We ran DFT-PBEsol on YTaO4 (P-4m2, No. 115) (at p = 16 GPa) and found that its volume is 10.5 Å³ per atom. When YTaO4 (P2/c) at ambient pressure is measured, the volume is 12.25 Å³/atom (diffraction).